Simulation summary

With WC, we obtain for sphalerite (ZnS) a volume of 20 Å³/atom. In experiments on it, the volume is 20.51 Å³/atom (diffraction).
With PBE+D3(BJ), we obtain for cubic CsTlF$_3$ (No. 221) a formation energy of -2.2 eV/atom.
Calculations on ScBN2 (P3m1) (at 4 GPa) with HSEsol yield a computed smallest direct gap of 3.046 eV.
Calculations on monoclinic Cd$_2$MnZnTe$_4$ (No. 8) (+3% uniaxial strain along [100]) with r2SCAN0 yield a magnetic moment of 0.6 μB/atom.
Calculations on orthorhombic Si$_3$C$_2$Ge (No. 44) (-4.5% biaxial strain in the (001) plane) with GGA-PBE yield a density of states within about 0.2 eV of the Fermi level of 0.146 states/eV per atom.
With GGA-PBEsol, we obtain for monoclinic Pb$_3$Hg$_2$Te$_5$ (No. 12) a volume of 31 Å³/atom.
Calculations on WZ GaAs (-2.4% biaxial strain in the (0001) plane) with GGA-PBE yield a lattice constant a of 3.953 Å, a lattice constant c of 6.730 Å, a density of 5.276 g/cm³, a mean distance to the nearest neighbour of 2.445 Å, a shortest distance from Ga to its first shell of neighbours of 2.445 Å and a longest distance from Ga to its first shell of neighbours of 2.488 Å. In the lab, unstrained GaAs (F-43m) shows a density of 5.31 g/cm³ (crystalline). In the lab, unstrained GaAs (P63mc) shows a = 3.989, c = 6.564 Å (powder).
With GGA-PBE, we obtain for BaGeZr2O6 (Pmm2) a computed smallest direct gap of 3.439 eV.
With PBE+U, we obtain for orthorhombic HgFeGe$_2$O$_6$ (No. 21) a lattice constant a of 6.114 Å, a lattice constant b of 10.68 Å and a lattice constant c of 5.326 Å.
With revPBE, we obtain for ilmenite-type SnMnO3 (R-3) (at 5 GPa) a largest spin moment on one atom of 4.530 μB.
Calculations on W3MoO12 (I4mm) (+2% uniaxial strain along [110], other dimensions held) with LDA (remark: doubtful) yield an energy relative to the unstrained cell of 5.433 meV/atom.
Calculations on cubic YGa$_3$ (No. 221) with r²SCAN (remark: doubtful) yield a mean Fermi velocity of 8.064 10⁵ m/s.
Calculations on tetragonal WMoO$_6$ (No. 85) with SevenNet-l3i5 (machine-learned potential) yield a lowest optical phonon at the zone centre (negative if imaginary) of -86.89 cm⁻¹.
With PET-OMat-S (machine-learned potential), we obtain for cubic CoHfF$_6$ (No. 225) a volume of 17 Å³/atom.
Calculations on trigonal PdInSn$_2$ (No. 164) with GGA-PBEsol yield a volume of 24 Å³/atom.
With optB88-vdW, we obtain for monoclinic ZrHfSiO$_6$ (No. 3) (remark: doubtful) a hole mass (harmonic mean over directions) of 2.362 m_e.